Computed values

Crystal & Symmetry & Theory & Result & expt. \\
\hline
LuOs2Ge2 & I4/mmm, #139 & DFT-r2SCAN & volume 17.4 Å³ per atom & - \\
aluminium fluoride (AlF3) & Fd-3m, #227 & r²SCAN+rVV10 & energy of formation -3.87 eV per atom & AlF3 (R-3c): formation enthalpy = -1504 kJ/mol (298 K) \\
potassium hexafluoroaurate (KAuF6) & R-3, #148 & DFT-r2SCAN & volume 14.7 Å³ per atom & KAuF6 (R-3m): volume = 14.83 Å³/atom (diffraction) \\
K3Cu3P2 & R-3m, #166 & HSE06 with spin-orbit coupling & band gap with spin-orbit coupling in HSE06 2.08 eV; spin splitting at the valence edge in HSE06 0.000 meV; Rashba coefficient of the valence edge in HSE06 0.00 eV Å; spin splitting at the conduction edge in HSE06 0.000 meV; Rashba coefficient of the conduction edge in HSE06 0.00 eV Å; valley splitting of the valence edge in HSE06 0.000 meV & - \\
CsMgSb & P6_3/mmc, #194 & DFT-r2SCAN & electronic permittivity 6.55 & - \\
Tl2CdSnTe4 & I-42m & r²SCAN+rVV10 & static permittivity 28.3 & - \\
Rb2MgBiBr & P4/nmm, #129 & rev-vdW-DF2 & net moment 0.00 μB per atom & - \\
La4O5S & P-3m1, #164 & DFT-r2SCAN & energy of formation -3.57 eV per atom & - \\
nitrosonium hexafluorophosphate ((NO)(PF6)) & R3, #146 & rev-vdW-DF2 & energy of formation -1.97 eV per atom & - \\
PtInGa & P4/nmm, #129 & r²SCAN, for the best-conducting or the mean polarisation & energy of the lowest plasmon for the best-conducting or the mean polarisation 13.87 eV & - \\
Sc2InC MAX phase & - & DFT-PBEsol & density 4.98 g/cm³; states at Fermi level 0.47 per eV per atom & - \\
Hf3Zr3NiTe2 & P-62m & DFT-r2SCAN & resistivity at 300 K 40.1 μΩ cm & - \\
TiSiS & P4/nmm, #129 & r²SCAN with the coupling to phonons & Sommerfeld coefficient γ in r2SCAN 1.63 mJ/(mol K²) & - \\
CaNi3Ga2 & P6/mmm, #191 & DFT-r2SCAN & net moment 0.00 μB per atom & - \\
AcAlSi & P-6m2, #187 & DFT-PBE & energy of formation -0.58 eV per atom & - \\
Cs2Cu2SnO4 & C2, #5 & DFT-r2SCAN & volume 22.6 Å³ per atom & - \\
Ba2CdWO6 & I4/m, #87 & DFT-HSE06 & energy of formation -2.42 eV per atom & - \\
TlY2Te6 & I4/mmm & DFT-r2SCAN & width of the hyperbolic range of photon energy 1.73 eV; chroma C* 22; lightness L* 66; redness a* 22; yellowness b* 1; least plasma energy over polarisations 0.24 eV & - \\
CsIBr & I4/mmm, #139 & r²SCAN+rVV10 & density 4.00 g/cm³; energy above competing phases 30 meV/atom; cohesive energy 2.60 eV/atom & - \\
NbNi6Sb & P-6m2, #187 & DFT-r2SCAN & volume 12.2 Å³ per atom & - \\
Ba3Ti3O6(BO3)2 & P-62m, #189 & DFT-r2SCAN & net moment 0.00 μB per atom & - \\
CoBe2Al & I4/mmm, #139 & DFT-r2SCAN & volume 9.9 Å³ per atom & - \\
ZnHfN2 & P6_3mc, #186 & r²SCAN+rVV10 & field gradient Vzz at Zn -6.27 10²¹ V/m²; asymmetry η of the gradient at Zn 0.00; frequency of ⁶⁷Zn's highest NQR line 5.55 MHz; quadrupole coupling of ⁶⁷Zn 18.50 MHz & - \\
Li2Ti4N5 & P-3m1, #164 & a learned potential, on a structure that the potential relaxed and DFT didn't & volume by a learned potential, on a structure that it relaxed and DFT didn't 9.04 Å³ per atom; formation energy by a learned potential, on a structure that it relaxed and DFT didn't -1.484 eV per atom; energy above rivals by a learned potential, on a structure that it relaxed and DFT didn't 27 meV per atom & - \\
MgGa2As2Se2S2 & P-3m1, #164 & optB86b-vdW & energy of formation -0.69 eV per atom & - \\
Li2B2C & Cm & r²SCAN+rVV10 & energy of formation -0.26 eV per atom & - \\
LaTh2 & Immm, #71 & DFT-r2SCAN & volume 33.0 Å³ per atom & - \\
SrHg3 & P6_3/mmc, #194 & DFT-r2SCAN & density 10.51 g/cm³; energy above competing phases -16 meV/atom; cohesive energy 1.26 eV/atom; states at Fermi level 0.52 per eV per atom & - \\
Ga2Te5 & I4/m & r²SCAN+rVV10 & lowest optical vibration at Γ 67 cm⁻¹; highest vibration at Γ, with the longitudinal shift 235 cm⁻¹ & - \\
half-Heusler ScPtSb & - & DFT-r2SCAN & volume 21.4 Å³ per atom & - \\
ScI3Cl2 & C2/c, #15 & r²SCAN+rVV10 & volume 37.9 Å³ per atom & - \\
antimony sulfochloride (SbSCl) & Pna2_1, #33 & r²SCAN+D4 & calculated Kane energy of the transition across the least direct gap 0.00 eV & - \\